First-principles data

[HSE06@PBE] ordered Mg0.5Zn0.5Te in P3m1: computed smallest direct gap = 2.143 eV
[HSE06 hybrid DFT] ordered Mg0.5Cd0.5Se in P3m1: computed smallest direct gap = 2.399 eV
[PBE0] rock-salt CaS in Fm-3m, +1.5% biaxial strain in the (001) plane, other dimensions held: computed smallest direct gap = 5.246 eV [lab value: unstrained CaS (Fm-3m): smallest direct gap 5.3 eV]
[HSE06 hybrid DFT] ordered Sc0.5Al0.5N in P3m1: computed smallest direct gap = 4.655 eV
[HSE06@PBE] AlB2N2P in I-4m2, +2.4% (001) biaxial strain: computed smallest direct gap = 2.264 eV
[HSE06 hybrid DFT] MgZnSe2 in P3m1: computed smallest direct gap = 2.805 eV
[HSE06@PBE] antifluorite Li2Te: computed smallest direct gap = 4.035 eV
[HSE06@PBE] cubic CdTe: computed smallest direct gap = 1.460 eV [lab value: band gap 1.5 eV (zinc blende)]
[GW (G0W0 from LDA)] KTaO3 in Pm-3m: computed smallest direct gap = 4.295 eV [lab value: smallest direct gap 4.15 eV (295 K, spectroscopic ellipsometry)]
[r²SCAN0] 2H-CoAgO2: computed smallest direct gap = 4.953 eV
[HSE06 hybrid DFT] MgAgAs-type PtTiGe: computed smallest direct gap = 2.622 eV
[B3LYP] rock-salt MgO, under 3 GPa pressure: computed smallest direct gap = 7.139 eV [lab value: MgO (Fm-3m) at ambient pressure: band gap 7.8 eV]